DFT results

GGA-PBEsol gives the (10-10) surface of Li2ZrF6 in P-31m (17.2 Å film) a theoretical direct gap Eg,dir of 6.774 eV.
GGA-PBE gives CdZn4SSe4 in Imm2 a theoretical direct gap Eg,dir of 1.089 eV.
In experiments on GaAs0.6P0.4 (alloy, F-43m), the band gap is 1.91 eV (300 K). HSE06@PBE predicts that Ga5P2As3 in No. 44 has a theoretical direct gap Eg,dir of 1.797 eV.
DFT-LDA predicts that the (010) surface of AlGaAs2 in Cm (4.0 Å film) has a theoretical direct gap Eg,dir of 1.877 eV.
When bulk AgCl (Fm-3m) is measured, the smallest direct gap is 5.1 eV (roughly, at an unstated temperature, from the absorption edge). PBE0@PBE gives the (001) surface of rock-salt AgCl in Fm-3m (10.9 Å film) a theoretical direct gap Eg,dir of 4.564 eV.
HSE06 hybrid DFT predicts that CsAlBr4 in Pnma has a theoretical direct gap Eg,dir of 5.461 eV.
HSE06 hybrid DFT predicts that the (11-20) surface of MgCd2O3 in P3m1 (7.0 Å film) has a theoretical direct gap Eg,dir of 2.384 eV.
When bulk ZnSe (wurtzite, P63mc) is measured, the band gap is 2.83 eV (300 K, direct). HSE06@PBE predicts that the (11-20) surface of wurtzite zinc monoselenide in No. 186 (4.0 Å thick film) has a theoretical direct gap Eg,dir of 3.741 eV.
As measured, bulk BaS (NaCl structure, Fm-3m) has a smallest direct gap of 3.94 eV (2 K, at X). HSE06 hybrid DFT predicts that the (110) surface of NaCl-type barium monosulfide (11.2 Å thick film) has a theoretical direct gap Eg,dir of 2.507 eV.
PBE+D3(BJ) gives Cd2STe in No. 156 (remark: doubtful: the gap is so narrow that the bands may be crossed or inverted) a theoretical direct gap Eg,dir of 0.127 eV.
DFT-LDA gives the (11-20) surface of CdHgSeTe in No. 156 (4.6 Å thick film) a theoretical direct gap Eg,dir of 1.688 eV.
PBE0@PBE gives the (11-20) surface of α-germanium(II) telluride (10.4 Å thick film) a theoretical direct gap Eg,dir of 1.478 eV.